Simulation summary

formula  symmetry  case  theory  remark  result  observed
TiO2 (titanium oxide)  P3_121  under an applied pressure of 5 GPa  DFT (PBE)  -  V/N 14.5 A^3/atom  TiO2 (P42/mnm) at ambient pressure: volume 10.41 Å³/atom (diffraction)
VNb3Se4Te4  P3m1  -  DFT (PBEsol)  doubtful  D(E) averaged from about 0.4 eV below to about 0.4 eV above EF 0.722 states/eV per atom; spin polarization around the Fermi energy -3.66 %  -
Ni2GeSi  Pmn2_1  under biaxial strain of +1% in the (001) plane  DFT (PBEsol)  -  V/N 12.6 A^3/atom  -
NbVN2  Imm2  -  DFT (PBEsol)  -  D(E) averaged from about 0.2 eV below to about 0.2 eV above EF 0.151 states/eV per atom; ⟨vF⟩ 2.662 10⁵ m/s  -
Mg2AsCl  P3m1  -  r2SCAN+D3(BJ)  doubtful  hole eff. mass (directional harmonic avg.) 0.353 m_e  -
GeC7  P-43m  +1% biaxial strain in the (001) plane  DFT (PBE)  -  theoretical density 4.421 g cm⁻³; avg. NN distance rNN 1.663 Å; minimum distance from Ge to its nearest neighbors 1.833 Å; maximum first-shell bond length around germanium 1.833 Å; out-of-plane strain normal to (001) -0.422 %  -
Li4TiVO6 (lithium titanium vanadium oxide)  C2/c  -  DFT (r2SCAN)  -  total magnetic moment per atom 0.08 Bohr magnetons per atom  -
CSi7  Pm  -  GFN1-xTB (tight binding)  -  V/N 18.9 A^3/atom  -